Calculated properties

Formula & Space group & Method & Result & expt. \\
\hline
V$_{2}$MoO$_{8}$ & Cm, monoclinic & HSE06 & calculated band gap 2.35 eV & - \\
Li$_{4}$BeN$_{2}$ & Immm, orthorhombic & the Bethe-Salpeter equation for an X-ray absorption spectrum (on r2SCAN's bands) & cross-section at the first peak of the Be K edge by the Bethe-Salpeter equation 3.600 Mb & - \\
NbS$_{2}$ICl & P-1, triclinic & DD-r2SCANH with spin-orbit coupling & calculated band gap 2.68 eV & - \\
La3PdIn5 & P-62m & PBEsol & resistivity at 300 K of a square wire 8 nm wide 93.5 μΩ cm & - \\
Y$_{5}$PdTe$_{4}$ & R-3m, rhombohedral & r2SCAN & width of the hyperbolic range of photon energy 0.00 eV; chroma C* 17; lightness L* 52; redness a* 17; yellowness b* -3; least plasma energy over polarisations 2.14 eV & - \\
NbVO2Br4 & C2 & r2SCAN+rVV10 & magnetic moment 0.00 μB/atom & - \\
C15 NaPt$_{2}$ & Fd-3m, cubic & r2SCAN & plasma energy in r2SCAN 5.55 eV; resistivity at 300 K of a square wire 8 nm wide in r2SCAN 29.8 μΩ cm; phonon-limited resistivity at 77 K by Ziman's formula in r2SCAN 2.15 μΩ cm; rise of the phonon-limited resistivity with temperature at 300 K in r2SCAN 0.35 % per K; Drude lifetime of the electrons at 300 K 14.3 fs; ratio of the highest to the lowest resistivity by direction in r2SCAN 1 & - \\
TiPt$_{5}$Si & P4/mmm, tetragonal & PBEsol & magnetic moment 0.00 μB/atom & - \\
CsK$_{2}$Sb (cesium potassium antimonide) & Fm-3m, cubic & a fit to the RPA's screening (on r2SCAN's bands) & inverse range of the screening 1.07 Å⁻¹ & - \\
LiLaMg$_{2}$ & Fm-3m, cubic & r2SCAN & density 3.03 g/cm³; energy above competing phases 88 meV/atom; cohesive energy 2.26 eV/atom; states at Fermi level 0.44 per eV per atom & - \\
Li$_{4}$AgCl$_{5}$ & R-3m, rhombohedral & r2SCAN+rVV10 & formation energy -1.82 eV/atom & - \\
LiAlB4 & P6/mmm & r2SCAN, from the optical spectrum & plasma energy of the free electrons 6.65 eV & - \\
RbLiCl$_{2}$ & Cmcm, orthorhombic & r2SCAN, of the electrons alone, at long wavelengths & birefringence 0.005; refractive index 1.554 & - \\
TaMo2N & P4/nmm & r2SCAN & density 12.21 g/cm³; energy above competing phases 24 meV/atom; cohesive energy 6.66 eV/atom; states at Fermi level 0.26 per eV per atom & - \\
PdPtTe$_{2}$ & R3m, rhombohedral & r2SCAN+rVV10 & spin polarisation of the current, negative for the minority spin 0.0 %; root-mean-square Fermi velocity 8.51 10⁵ m/s; lowest plasma frequency of any direction 4.94 eV; resistivity times mean free path 11.3 10⁻¹⁶ Ω m²; resistivity times mean free path, along the best axis 9.7 10⁻¹⁶ Ω m²; resistivity times mean free path, along the worst axis 17.0 10⁻¹⁶ Ω m² & - \\
InNbOF$_{4}$ & C2, monoclinic & r2SCAN+rVV10 & density 4.55 g/cm³; cohesive energy 5.13 eV/atom & - \\
Mn2PtZn & I4/mmm & r2SCAN & formation energy -0.47 eV/atom & - \\
GaPSe3 & R-3 & HSE06+D3 & volume 24.9 Å³/atom & - \\
Y$_{3}$HgInCl$_{12}$ & Cm, monoclinic & r2SCAN+rVV10 & density 3.21 g/cm³; energy above competing phases 52 meV/atom; cohesive energy 4.09 eV/atom & - \\
BaAu$_{2}$O$_{4}$ & Cmmm, orthorhombic & r2SCAN & calculated band gap 1.64 eV & - \\
Sr$_{3}$SnCl$_{8}$ & I4/mmm, tetragonal & HSE06 & calculated band gap 4.66 eV & - \\
Ca3NiPd & C2/m & r2SCAN & mean absorption of a small sphere in water from 700 to 1350 nm 7.3 μm² per μm³; mean absorption of a small sphere in water from 400 to 700 nm 28.9 μm² per μm³ & - \\
K$_{3}$B$_{6}$O$_{10}$Br & R3m, rhombohedral & at 0 K, r2SCAN & largest clamped Pockels coefficient r 1.07 pm/V; largest clamped n³r over the permittivity along the field 0.84 pm/V; clamped n³r in the best direction 4.3 pm/V & - \\
RbCl$_{3}$ & Pnma, orthorhombic & r2SCAN+rVV10 & static dielectric constant 6.9 & - \\
ThMg$_{2}$ & Fd-3m, cubic & r2SCAN & volume 26.1 Å³/atom & volume 26.23 Å³/atom (diffraction) \\
KSbBr$_{2}$Cl$_{2}$ & P2/c, monoclinic & an optimally tuned hybrid with spin-orbit coupling & calculated band gap 4.45 eV & - \\
Li$_{4}$BaCd & R-3m, rhombohedral & r2SCAN+rVV10 & volume 28.2 Å³/atom & - \\
Hf$_{3}$TiC$_{2}$Cl$_{4}$ & P3m1, trigonal & r2SCAN+rVV10 & width of the hyperbolic range of photon energy 1.05 eV; chroma C* 27; lightness L* 66; redness a* 12; yellowness b* 24; least plasma energy over polarisations 0.15 eV & - \\
Y$_{4}$As$_{3}$Se & Pm-3m, cubic & r2SCAN & volume 24.4 Å³/atom & - \\
NaBaCeSbO6 & F-43m & r2SCAN+rVV10 & magnetic moment 0.00 μB/atom & - \\
Sr$_{2}$ZrGeO$_{6}$ & I4/m, tetragonal & GW (G0W0 from r2SCAN) & calculated band gap 6.71 eV & - \\
Ba$_{2}$NiPdH$_{6}$ & Fm-3m, cubic & r2SCAN & volume 12.1 Å³/atom & - \\